Calculated properties

formula	space group	system	theory	remark	result	experimental value
tetrataenite (FeNi)	-	-	DFT-PBEsol	-	elastic tensor component C12 47.84 GPa; elastic tensor component C13 164.4 GPa; elastic tensor component C33 340.2 GPa; elastic tensor component C44 145.9 GPa; max. atomic spin moment ms 2.570 μB; isotropic Poisson ratio (VRH) 0.282	Fe0.5Ni0.5 (alloy, Fm-3m): ordered moment 2.6 μB (for Fe, neutron diffraction and magnetometry)
Al3Mn	Pm-3m, No. 221	-	DFT-PBEsol	-	elastic tensor component C12 80.61 GPa; elastic tensor component C44 84.69 GPa; max. atomic spin moment ms 1.994 μB; isotropic Poisson ratio (VRH) 0.246; longitudinal acoustic velocity (polycrystalline average) 7.293 km/s; S-wave velocity of the polycrystalline material 4.230 km/s	-
bcc Fe	Im-3m	-	optB86b-vdW	-	elastic tensor component C12 156.5 GPa; elastic tensor component C44 113.7 GPa; max. atomic spin moment ms 2.102 μB	C12 135 GPa (single crystal, 293 K), C44 112 GPa (bcc, single crystal, 298 K), ordered moment 2.2 μB (for Fe, polarized neutron diffraction)
Co	Fm-3m	-	DFT-r2SCAN	-	elastic tensor component C12 173.7 GPa; elastic tensor component C44 162.6 GPa; max. atomic spin moment ms 1.874 μB; isotropic Poisson ratio (VRH) 0.286; longitudinal acoustic velocity (polycrystalline average) 6.220 km/s; S-wave velocity of the polycrystalline material 3.405 km/s	C12 160 GPa (298 K), C44 92 GPa (298 K), Poisson's ratio 0.337 (β (fcc), 298 K); Co (P63/mmc): longitudinal speed of sound 5.827 km/s (298 K), transverse speed of sound 3.04 km/s (polycrystal); Co (cubic close-packed (fcc), nanocrystalline, Fm-3m): ordered moment 1.8 μB (film, 21.6 nm, for Co, 300 K, SQUID magnetometry)
FeRu	Pm-3m, No. 221	-	DFT-PBE	-	elastic tensor component C12 185.7 GPa; elastic tensor component C44 151.9 GPa; max. atomic spin moment ms 2.483 μB; isotropic Poisson ratio (VRH) 0.310; longitudinal acoustic velocity (polycrystalline average) 5.815 km/s; S-wave velocity of the polycrystalline material 3.051 km/s	-
nickel	-	-	RPBE	-	elastic tensor component C12 143.4 GPa; elastic tensor component C44 124.2 GPa; max. atomic spin moment ms 0.673 μB; isotropic Poisson ratio (VRH) 0.285; longitudinal acoustic velocity (polycrystalline average) 5.900 km/s; S-wave velocity of the polycrystalline material 3.234 km/s	C12 150 GPa (10 MHz pulse-echo), C44 131.7 GPa (0 K), ordered moment 0.6 μB (for Ni, reduced to saturation at 0 K), Poisson's ratio 0.31 (fcc, 298 K), longitudinal speed of sound 6040 m/s (298 K), transverse speed of sound 2990 m/s
L12 CoPd3	-	-	DFT-PBEsol	-	elastic tensor component C12 174.1 GPa; elastic tensor component C44 113.5 GPa; max. atomic spin moment ms 2.007 μB; isotropic Poisson ratio (VRH) 0.329; longitudinal acoustic velocity (polycrystalline average) 5.199 km/s; S-wave velocity of the polycrystalline material 2.623 km/s	CoPd3 (alloy, Fm-3m): ordered moment 2 μB (for Co, neutron diffuse scattering)
L21 Mn2SiV	-	-	DFT-PBEsol	-	elastic tensor component C12 173.9 GPa; elastic tensor component C44 160.3 GPa; max. atomic spin moment ms 0.484 μB; isotropic Poisson ratio (VRH) 0.264; longitudinal acoustic velocity (polycrystalline average) 7.848 km/s; S-wave velocity of the polycrystalline material 4.446 km/s	-
C2CrMo	P4/mmm, No. 123	-	DFT-r2SCAN	-	elastic tensor component C12 214.3 GPa; elastic tensor component C13 111.4 GPa; elastic tensor component C33 719.1 GPa; elastic tensor component C44 130.5 GPa; max. atomic spin moment ms 2.089 μB	-
Al2CoRh	P4/mmm, No. 123	-	DFT-PBE	-	elastic tensor component C12 129.7 GPa; elastic tensor component C13 125.0 GPa; elastic tensor component C33 317.8 GPa; elastic tensor component C44 122.0 GPa; max. atomic spin moment ms 0.308 μB; isotropic Poisson ratio (VRH) 0.258	-
fct CoPt	-	-	DFT-PBEsol	-	elastic tensor component C12 113.1 GPa; elastic tensor component C13 183.8 GPa; elastic tensor component C33 349.1 GPa; elastic tensor component C44 150.6 GPa; max. atomic spin moment ms 1.827 μB; isotropic Poisson ratio (VRH) 0.287	ordered moment 1.7 μB (for Co, on a powder)
L12 Pd3Fe	Pm-3m	-	DFT-PBE	-	elastic tensor component C12 142.0 GPa; elastic tensor component C44 92.14 GPa; max. atomic spin moment ms 3.250 μB; isotropic Poisson ratio (VRH) 0.325; longitudinal acoustic velocity (polycrystalline average) 4.954 km/s; S-wave velocity of the polycrystalline material 2.521 km/s	C44 90 GPa (L12 ordered (Cu3Au type), 80 K), ordered moment 3 μB (for Fe, neutron diffraction)
VNiSb	F-43m	-	DFT-PBEsol	doubtful	elastic tensor component C12 103.3 GPa	-
AlCo	Pm-3m, No. 221	cell parameters taken from TiCo	DFT-r2SCAN	-	elastic tensor component C12 44.99 GPa; elastic tensor component C44 92.54 GPa; max. atomic spin moment ms 0.580 μB; isotropic Poisson ratio (VRH) 0.156; longitudinal acoustic velocity (polycrystalline average) 5.040 km/s; S-wave velocity of the polycrystalline material 3.219 km/s	-
manganese metal	Im-3m, No. 229	-	DFT-PBE	not the ground state	elastic tensor component C12 247.0 GPa; elastic tensor component C44 146.3 GPa; max. atomic spin moment ms 0.793 μB	Mn (I-43m): ordered moment 0.6 μB (for Mn)
chromium monoselenide	Fm-3m, No. 225	pressure: 3 GPa	DFT-PBEsol	-	elastic tensor component C12 26.92 GPa; elastic tensor component C44 27.21 GPa; max. atomic spin moment ms 3.513 μB; isotropic Poisson ratio (VRH) 0.279; longitudinal acoustic velocity (polycrystalline average) 4.825 km/s; S-wave velocity of the polycrystalline material 2.671 km/s	CrSe (phase not stated) at ambient pressure: ordered moment 2.9 μB (for Cr, in the basal plane, only the component perpendicular to c; non-collinear umbrella structure, total moment is larger, neutron diffraction)
CoTi	Pm-3m, No. 221	-	DFT-PBE	not the ground state	elastic tensor component C12 118.2 GPa; elastic tensor component C44 68.38 GPa; max. atomic spin moment ms 0.986 μB; isotropic Poisson ratio (VRH) 0.316; longitudinal acoustic velocity (polycrystalline average) 6.221 km/s; S-wave velocity of the polycrystalline material 3.226 km/s	C12 129 GPa (rectangular parallelepiped resonance), C44 68 GPa (rectangular parallelepiped resonance)
full-Heusler MnRu2Sn	-	-	DFT-r2SCAN	not the ground state	elastic tensor component C12 151.7 GPa; elastic tensor component C44 124.7 GPa; max. atomic spin moment ms 3.546 μB; isotropic Poisson ratio (VRH) 0.283; longitudinal acoustic velocity (polycrystalline average) 5.706 km/s; S-wave velocity of the polycrystalline material 3.138 km/s	ordered moment 3.4 μB (for Mn, 15 K, neutron powder diffraction)
MnPPt	F-43m, No. 216	-	DFT-PBEsol	-	elastic tensor component C12 153.8 GPa; elastic tensor component C44 16.79 GPa; max. atomic spin moment ms 3.671 μB; isotropic Poisson ratio (VRH) 0.479	-
CdCoO2	P-4m2, No. 115	-	DFT (LDA)	not the ground state	elastic tensor component C12 151.4 GPa; elastic tensor component C13 130.1 GPa; elastic tensor component C33 118.1 GPa; elastic tensor component C44 9.16 GPa; max. atomic spin moment ms 2.500 μB; isotropic Poisson ratio (VRH) 0.457	-
L21 FeRu2Sn	-	-	DFT-r2SCAN	-	elastic tensor component C12 168.0 GPa; elastic tensor component C44 122.8 GPa; max. atomic spin moment ms 3.350 μB; isotropic Poisson ratio (VRH) 0.299; longitudinal acoustic velocity (polycrystalline average) 5.776 km/s; S-wave velocity of the polycrystalline material 3.090 km/s	ordered moment 3.16 μB (for Fe, at 15 K, by neutron diffraction, on a powder)
AlMn3	Fm-3m, No. 225	-	DFT-PBE	not the ground state	elastic tensor component C12 142.9 GPa; elastic tensor component C44 136.1 GPa; max. atomic spin moment ms 0.989 μB; isotropic Poisson ratio (VRH) 0.281; longitudinal acoustic velocity (polycrystalline average) 6.580 km/s; S-wave velocity of the polycrystalline material 3.631 km/s	-
B2 AuTi	Pm-3m, No. 221	-	DFT-r2SCAN	-	elastic tensor component C12 146.6 GPa; elastic tensor component C44 74.78 GPa; max. atomic spin moment ms 0.822 μB; isotropic Poisson ratio (VRH) 0.424	AuTi (orthorhombic Pmma): ordered moment 0.15 μB (for Ti, neutron diffraction)
FeMgTe2	P-4m2, No. 115	-	revPBE	not the ground state	elastic tensor component C12 20.48 GPa; elastic tensor component C13 32.68 GPa; elastic tensor component C33 48.77 GPa; elastic tensor component C44 18.35 GPa; max. atomic spin moment ms 3.576 μB; isotropic Poisson ratio (VRH) 0.343	-